DFT results

PET-OMat-S (machine-learned potential) gives CrNb$_5$ in Cmmm a volume of 17 Å³ per atom.
HISS predicts that Zr$_4$C$_2$TeSe in P-6m2 has a computed band gap of 0.0 eV.
HSE12 gives NiLa$_2$O$_2$ in I4/mmm (remark: without LO-TO splitting) a highest zone-center phonon of 313 cm⁻¹.
DFT-PBEsol predicts that silver antimony sulfide in Pnma has a volume of 23 Å³ per atom. In experiments on AgSbS2 (C2/c), the volume is 23.17 Å³/atom (diffraction).
optB88-vdW predicts that Ge$_7$STe$_6$ in R-3m (remark: doubtful: the gap is so narrow that the bands may be inverted) has an electron effective mass of 0.03 electron masses.
DFT-HSE06 gives Sc2ZrS4 in Cmmm a density of states within about 0.2 eV of the Fermi level of 0.338 states/eV per atom, a shear modulus (Hill average) of 54.89 GPa, a Young's modulus (Hill average) of 134.2 GPa, a Poisson's ratio (Hill average) of 0.223, a longitudinal speed of sound in a polycrystal of 6.407 km/s and a transverse speed of sound in a polycrystal of 3.827 km/s.
PET-MAD-S 1.6 (machine-learned potential) gives cubic titanium trialuminide (strained +4.5% in shear between [110] and [001]) (remark: without LO-TO splitting) a highest zone-center phonon of 380 cm⁻¹.
DFT-HSE06 predicts that Sr$_3$AsFBr$_2$ in P4/mmm has an elastic constant C13 of 9.02 GPa, an elastic constant C33 of 71.71 GPa, an elastic constant C44 of 14.90 GPa, a Poisson's ratio (Hill average) of 0.231, a longitudinal speed of sound in a polycrystal of 4.040 km/s and a transverse speed of sound in a polycrystal of 2.390 km/s.